Computed values

Calculations on tetragonal Mg3Ag6Ga (No. 99) with DFT-r2SCAN yield a shear modulus of 22 GPa and a Young's modulus of 60 GPa.
Calculations on triclinic MgMnF5 (No. 2) (start: r²SCAN) with spin-polarised G0W0 from r2SCAN yield a margin from the conduction edge up to the lowest empty d level by G0W0 from r2SCAN of 0.00 eV.
With r2SCAN+U, we obtain for triclinic Li3Cr2(PO4)2F2 (No. 2) a largest atomic moment of 3.14 μB, a magnetisation of 0.45 T and a lead of parallel spins over the best other order of 1 meV per magnetic atom.
Calculations on monoclinic Lu2Mn3Sb3O14 (No. 12) with r2SCAN+U yield a formation energy of -2.3 eV/atom.
Calculations on Ba4TiAs4 (P-43n) (gap: HSE06, wavelength: 589, thickness: 500) with r2SCAN+rVV10 yield a calculated Kane energy of the transition across the least direct gap of 0.48 eV.
With r2SCAN+rVV10, we obtain for monoclinic La3N2(1 0 -1) (No. 12) a work function of 2.6 eV.
With DFT-r2SCAN, we obtain for tetragonal Fe3Pt4Ga (No. 123) a calculated band gap of 0.0 eV.
Calculations on monoclinic GeSi2O6 (No. 15) with G0W0 from r2SCAN yield a calculated excess of the least direct gap over the band gap by G0W0, before the exciton of 0.23 eV.
Calculations on tetragonal Sr3Er2O5Br2(0 0 1) (No. 139) with DFT-r2SCAN (remark: 4f levels left out) yield a semilocal ionisation energy of 6.49 eV and a semilocal electron affinity of 2.43 eV.
In the lab, LaNiGa (P21/c) shows a volume of 20.64 Å³/atom (diffraction). Calculations on LaNiGa (P21/c) with r2SCAN+rVV10 yield a volume of 20 Å³/atom.
With DFT-r2SCAN, we obtain for orthorhombic Th2Al3Si(1 1 1) (No. 25) a surface energy of 1.1 J/m2.
With DFT-r2SCAN, we obtain for diopside (calcium magnesium disilicate) (No. 15) an energy of a vacancy of O in a face of 5.11 eV.
Calculations on monoclinic Sc8Ni2Ru(0 1 0) (No. 12) (spin-restricted) with DFT-r2SCAN yield a work function of 3.5 eV.
Calculations on monoclinic Th5Rh2(1 1 1) (No. 15) with DFT-r2SCAN yield a surface energy of 1.3 J/m2.
Calculations on interstitial H in Fe3Al2Si3 (P-1) with r2SCAN, against HSE06's band edges yield a defect's donor level, below the conduction-band bottom of 0.55 eV, a defect's deepest level, from the nearer band edge of 0.45 eV and a formation energy of interstitial H⁺ at the valence-band top of 1.00 eV.
Experimentally, Na3P (P63/mmc) has a formation enthalpy of -32 kcal/mol, or -0.347 eV/atom (Na3As type). With r2SCAN+rVV10, we obtain for hexagonal trisodium phosphide a formation energy of -0.5 eV/atom.
Calculations on the (0 0 1) surface of tetragonal BaMn2As2 (barium manganese arsenide) (No. 139) with DFT-r2SCAN (remark: may be polar) yield a surface energy of 1.2 J/m2.
With DFT-r2SCAN, we obtain for interstitial B in Ti4GeN2 (Cmcm) (remark: with one N atom pushed out of its site) a binding energy of one added B atom of -2.56 eV and a volume that one added B atom takes up of 12.6 Å³.
With the study of adsorption in HSE06 (starting from r2SCAN's structures), we obtain for trigonal HfTi2C3(10-12) (No. 164) an adsorption energy of H by HSE06 of -0.81 eV.
Calculations on monoclinic HgGa4Sb4Te (No. 8) with r2SCAN+rVV10 yield a volume of 30 Å³/atom.
Calculations on cubic Ca3Bi2Ge3O12 (No. 230) with r2SCANh yield a calculated least direct gap of 4.06 eV, a calculated band gap with spin-orbit coupling of 3.57 eV, a density of 5.80 g/cm³ and an energy above competing phases of 41 meV/atom.
With DFT-r2SCAN, we obtain for hexagonal Ta4H3Se2S6 (No. 187) a volume of 17 Å³/atom.
Calculations on monoclinic La3Mg3Ru2 (No. 12) with r2SCAN+rVV10 yield a formation energy of -0.2 eV/atom.
Calculations on cubic Nb6Ni16Si7 (No. 225) with DFT-r2SCAN yield a shear modulus of 121 GPa and a Young's modulus of 311 GPa.
Calculations on orthorhombic perovskite LaTmO3 with DFT-HSE06 (remark: 4f levels left out) yield a calculated band gap of 6.5 eV.
With r2SCAN+rVV10, we obtain for monoclinic Cd2Pb2Sb3 (No. 12) a density of 7.98 g/cm³, an energy above competing phases of 21 meV/atom and a cohesive energy of 2.52 eV/atom.
Calculations on triclinic Cs7CaHg4Ge4Te16 (No. 1) with HSEsol yield a calculated band gap of 0.0 eV.
With DFT-r2SCAN, we obtain for orthorhombic La2Pd4Ga3(1 1 1) (No. 64) a work function of 3.1 eV.
With RPBE, we obtain for the (010) surface of NiGeSb (Pbca) an adsorption energy of COOH by RPBE of 0.02 eV.
With r2SCAN+rVV10, we obtain for hexagonal Sc2AsSe (No. 194) a volume of 20 Å³/atom.
Calculations on Cu2MgSiSe4 (Pmn21) with DFT-HSE06 yield a calculated band gap of 2.1 eV.
Calculations on tetragonal ordered MgSn0.5Si0.5P2 (No. 82) with DFT-HSE06 yield an energy of the cheapest swap of two unlike atoms of 0.21 eV.